- NaH2I (No. 11): DFT (LDA) cell volume per atom 21.1 Å3/atom
- ZnCdHg3S2Te3 (Pm), +1% biaxial strain in the (001) plane: SOGGA cell volume per atom 29.2 Å3/atom
- FrRb2VTe4 (I-42m): hybrid DFT (HSE06) cell volume per atom 45.6 Å3/atom
- YAuO2 (No. 166): SevenNet-l3i5 (machine-learned potential) cell volume per atom 17.1 Å3/atom
- Pt8WNb3 (No. 71): hybrid DFT (HSE06) cell volume per atom 15.9 Å3/atom
- MgZn2SeTe2 (Immm): DFT (r2SCAN) cell volume per atom 22.8 Å3/atom
- Mn2PbHgTe4 (No. 12): DFT (r2SCAN) cell volume per atom 28.0 Å3/atom
- Tl3Pu (No. 221): CHGNet 0.3.0 (machine-learned potential) cell volume per atom 29.2 Å3/atom
- ordered Mg0.5Hg0.25Zn0.25Se0.25Te0.75 (No. 38): hybrid DFT (HSE06) cell volume per atom 31.0 Å3/atom
- C6H6N2O2S (No. 2): r2SCAN+D3(BJ) cell volume per atom 10.2 Å3/atom [experiment: volume 10.93 Å³/atom (293 K, diffraction)]
- Ti3S3Se2Te (No. 156): rev-vdW-DF2 cell volume per atom 21.0 Å3/atom
- Nb2Pt2Se5Te3 (Pm): rev-vdW-DF2 cell volume per atom 23.1 Å3/atom